DFT results

crystal, symmetry, system, functional, remark, result, lab value
Mg₃CdTi₄N₈, No. 1, -, HSE06, -, calculated minimum direct band gap 3.697 eV, -
La₄CoBiSb, No. 38, "uniaxial ε_[100] = +3%, ε⊥ = 0", MACE-MPA-0 (machine-learned potential), -, E_strained − E_unstrained 6.801 meV atom⁻¹; uniaxial stress (tension positive) 2.276 GPa, -
SnGe₅N₈, No. 216, -, HSE06+BSE, -, refractive index at λ = 589 nm from the Bethe–Salpeter equation 2.646, -
Ti₆NiAl, No. 200, (001) in-plane biaxial strain of +1%, r²SCAN+rVV10, -, volume 15.7 Å³/atom, -
Ba₂PdNiSb₂, No. 187, (0001) in-plane biaxial strain of +2.4%, PBEsol, -, magnetization M 0.07 μ_B/atom, -
Cs₂PbZn₂S₄, No. 12, (001) in-plane biaxial strain of +1.6%, HSE06, -, calculated minimum direct band gap 2.573 eV; median optical transition energy 6.174 eV, -
Rb₂AgYF₆, No. 225, fixed Rb₂KYF₆ cell, HSE06+BSE, -, binding energy of the first direct exciton 2.893 eV, -
TaS2, R-3m, -2% uniaxial strain along [0001], r²SCAN+D3(BJ), -, volume 19.2 Å³/atom, unstrained TaS2 (Fmm2): volume = 35.06 Å³/atom (diffraction)
CsGeSbI₆, No. 149, -, HSE06, -, c33 9.30 GPa; c44 3.50 GPa; Poisson's ratio from the Hill-averaged bulk and shear moduli 0.327; polycrystalline longitudinal elastic wave velocity vl 1.874 km/s; polycrystalline shear wave velocity 0.951 km/s; θD from the mean sound velocity 85.60 K, -
A15 V₃Ir, No. 223, -, HSE06, doubtful: it includes the strain energy of another functional's geometry, formation energy per atom -0.66 eV atom⁻¹, -
Cd₅HgSSe₅, No. 156, -, PBEsol, -, volume 27.8 Å³/atom, -
CsCrTe₂, No. 160, external pressure of 1 GPa, LDA, -, magnetization M 0.75 μ_B/atom, -